{"formula": "cubic perovskite SrSiO₃", "xc": "AFQMC", "volume [Å³/atom]": 9.8, "experiment": "SrSiO3 (C2/c): volume = 14.87 Å³/atom (293 K, diffraction)"}
{"formula": "ordered Sn₀.₅Si₀.₅S₀.₅Se₁.₅", "sg": "P3m1, #156", "xc": "r2SCAN+D3(BJ)", "volume [Å³/atom]": 23.1}
{"formula": "Nb₃Ta₂HfN₆", "sg": "P6̄m2, #187", "xc": "HISS", "volume [Å³/atom]": 10.5}
{"formula": "ZnAg₂GeTe₄", "sg": "I4̄2m, #121", "xc": "r2SCAN+SOC", "volume [Å³/atom]": 30.7}
{"formula": "Al₂CdSeTe₃", "sg": "P1, #1", "case": "ε_[010] = +3%, uniaxial", "xc": "PET-OMat-S (machine-learned potential)", "volume [Å³/atom]": 32.4}
{"formula": "AgLi₃Ba₄P₄", "sg": "Imm2, #44", "xc": "PBEsol", "volume [Å³/atom]": 24.7}
{"formula": "ordered Bi₂Se₀.₅Te₂.₅", "sg": "R3̄m, #166", "xc": "rVV10", "volume [Å³/atom]": 35.0}
{"formula": "InCoSi", "sg": "P2₁/m, #11", "case": "+1% (010) biaxial strain", "xc": "PET-OMat-S (machine-learned potential)", "volume [Å³/atom]": 16.0}
{"formula": "ordered In₀.₅Ga₀.₅O", "sg": "R3̄m, #166", "xc": "r2SCAN+D3(BJ)-ATM", "volume [Å³/atom]": 12.6}
{"formula": "K2Li4BiSb", "sg": "Pmm2", "xc": "PBEsol", "volume [Å³/atom]": 27.6}
{"formula": "Sn₄Ru₃IrLa₂Ca₂", "sg": "Fmm2, #42", "xc": "PBEsol", "volume [Å³/atom]": 23.7}
{"formula": "orthorhombic Cu2GeSe3", "sg": "Imm2", "case": "+0.5% biaxial strain in the (001) plane", "xc": "HSE06", "volume [Å³/atom]": 21.9, "experiment": "unstrained Cu2GeSe3 (Cc): volume = 21.48 Å³/atom (293 K, diffraction)"}
{"formula": "Au2MnZrSe4", "sg": "Fmm2", "xc": "optPBE-vdW", "volume [Å³/atom]": 27.2}
{"formula": "2H-WSe₂", "sg": "P6₃/mmc, #194", "xc": "r2SCAN+rVV10", "volume [Å³/atom]": 20.7, "experiment": "volume = 20.15 Å³/atom (diffraction)"}
{"formula": "CuNa₂As", "sg": "Cmcm, #63", "case": "ε_[001] = +1%, uniaxial", "xc": "SevenNet-l3i5 (machine-learned potential)", "volume [Å³/atom]": 21.4}
{"formula": "rhombohedral Sb", "xc": "MACE-MPA-0 (machine-learned potential)", "remark": "doubtful: it relaxed to a cell whose proportions differ from the given one's by over 8%", "volume [Å³/atom]": 32.4, "experiment": "volume = 30.20 Å³/atom (diffraction)"}
{"formula": "RbMgSbI6", "sg": "P312", "xc": "PET-OMAD-S (machine-learned potential)", "volume [Å³/atom]": 45.1}
{"formula": "Zn₃Be₂S₂Se₃", "sg": "R3m, #160", "xc": "SOGGA", "volume [Å³/atom]": 18.8}
{"formula": "ordered Ta₀.₅Nb₀.₅W₀.₅Mo₀.₅", "sg": "F4̄3m, #216", "xc": "PBEsol", "volume [Å³/atom]": 16.4}
{"formula": "CuAu₄", "sg": "I4/mmm, #139", "xc": "EAM (force field)", "volume [Å³/atom]": 16.0}
{"formula": "beta-Ge₃N₄", "sg": "P6₃/m, #176", "xc": "HSE06", "volume [Å³/atom]": 12.3}
{"formula": "Rb2HgTe", "sg": "Fm-3m", "xc": "PBEsol", "volume [Å³/atom]": 37.9}
{"formula": "CaPd3Ge", "sg": "P4mm", "xc": "vdW-DF3-opt1", "volume [Å³/atom]": 18.3}
{"formula": "Al₂CaTe₄", "sg": "P4/nbm, #125", "xc": "SevenNet-l3i5 (machine-learned potential)", "volume [Å³/atom]": 32.2}
{"formula": "Co₂TiP₂", "sg": "P3̄m1, #164", "xc": "vdW-DF3-opt2", "volume [Å³/atom]": 12.8}
{"formula": "TiTlAuAg₂O₄", "sg": "P4̄2m, #111", "xc": "HSE06", "volume [Å³/atom]": 20.5}
{"formula": "CdAl2S4", "sg": "R-3m", "xc": "r2SCAN+D3(BJ)", "volume [Å³/atom]": 21.3, "experiment": "CdAl2S4 (I-4): volume = 22.82 Å³/atom (diffraction)"}
{"formula": "GaCoLa₂", "sg": "R3m, #160", "xc": "HSE06", "volume [Å³/atom]": 25.9}
{"formula": "LaPdP", "sg": "F-43m", "xc": "PET-OMat-S (machine-learned potential)", "volume [Å³/atom]": 23.1}
{"formula": "IO₂F", "sg": "Cc, #9", "xc": "LDA", "remark": "doubtful: it relaxed to a cell whose proportions differ from the given one's by over 8%", "volume [Å³/atom]": 14.0}
{"formula": "Cu₂RhMg", "sg": "I4̄m2, #119", "xc": "r²SCAN", "volume [Å³/atom]": 13.3}
{"formula": "HfSc₂MgN₄", "sg": "P2/m, #10", "xc": "PBEsol", "volume [Å³/atom]": 11.1}